r2SCAN predicts that As2 O6 Tl1 (space group P-31m, no. 162) has an atomic volume of 12.7 A^3/atom.

r²SCAN+U+rVV10 gives Ag1 Br4 Fe1 (space group P-42c, no. 112) an atomic volume of 31.5 A^3/atom.

r²SCAN+rVV10 predicts that Cl1 Li1 O4 (space group I-42m, no. 121) has an atomic volume of 11.2 A^3/atom. When Cl1 Li1 O4 (Pnma) is measured, the volume is 11.91 Å³/atom (173 K, diffraction).

r2SCAN gives NaF (space group Pm-3m) an atomic volume of 10.9 A^3/atom. Experiment gives NaF (Fm-3m) a volume of 12.49 Å³/atom (341 K, diffraction).

r2SCAN predicts that Hf1 Lu2 O5 (space group Cm, no. 8) has an atomic volume of 12.8 A^3/atom.

HSE06 gives Ca1 Ge1 N2 (space group I-42d, no. 122) an atomic volume of 13.2 A^3/atom.

r2SCAN predicts that Ba1 Na1 O6 Ta2 (space group P6_3/mmc, no. 194) has an atomic volume of 13.6 A^3/atom.

PBE gives K2 O6 Os1 Sr1 (space group P2_1/c, no. 14) an atomic volume of 16.1 A^3/atom.

r²SCAN+rVV10 gives Be2 Br2 H3 N1 (space group C2, no. 5) an atomic volume of 14.2 A^3/atom.

r2SCAN gives Bi2 S2 Se1 (space group P-3m1, no. 164) an atomic volume of 28.6 A^3/atom.

r²SCAN+U predicts that F6 Fe1 Tl1 (space group P-31c, no. 163) has an atomic volume of 13.7 A^3/atom.

r2SCAN gives Al1 V3 (space group Pm-3n, no. 223) (spin-unpolarized) an atomic volume of 13.7 A^3/atom.